{"formula": "Cd1 Fe9 Zn2", "sg": "Cmmm", "xc": "PET-OMat-S (machine-learned potential)", "volume [Å³/atom]": 11.5}
{"formula": "Nb3 Sc1 Zr2", "sg": "P-62m", "xc": "r²SCAN-L", "volume [Å³/atom]": 20.7}
{"formula": "Ba2 Rh1", "sg": "P-3m1", "xc": "PET-OMAD-S (machine-learned potential)", "volume [Å³/atom]": 42.8}
{"formula": "Cd2 Mg3 Se5", "sg": "I-4m2", "xc": "PET-MAD-S 1.6 (machine-learned potential)", "volume [Å³/atom]": 27.3}
{"formula": "In2 S1 Sc2 Se5", "sg": "Cm", "xc": "HSE06+D3(BJ)", "volume [Å³/atom]": 24.9}
{"formula": "Ag1 Ti2", "sg": "I4/mmm", "case": "uniaxially strained by +2% along [100]", "xc": "rSCAN", "volume [Å³/atom]": 17.2}
{"formula": "Se2 Sn1 Zn1", "sg": "R3m", "case": "1 GPa", "xc": "HSE06+D3(BJ)", "volume [Å³/atom]": 25.2}
{"formula": "Hf3ZrN4", "sg": "Cmmm", "xc": "r²SCAN+rVV10", "volume [Å³/atom]": 11.6}
{"formula": "B1 chromium(III) nitride", "xc": "r2SCAN meta-GGA", "volume [Å³/atom]": 9.2, "measured": "volume 8.92 Å³/atom (diffraction)"}
{"formula": "yttrium monoaluminate (YAlO3)", "sg": "Pnma", "xc": "rev-vdW-DF2", "volume [Å³/atom]": 10.3, "measured": "YAlO3 (P63/mmc): volume 12.34 Å³/atom (diffraction)"}
{"formula": "Mo2 Ni1 Rh1", "sg": "Cmmm", "xc": "PET-OMat-S (machine-learned potential)", "volume [Å³/atom]": 14.0}
{"formula": "FePdPt2", "sg": "P4/mmm", "xc": "HSE06 hybrid DFT", "volume [Å³/atom]": 14.6}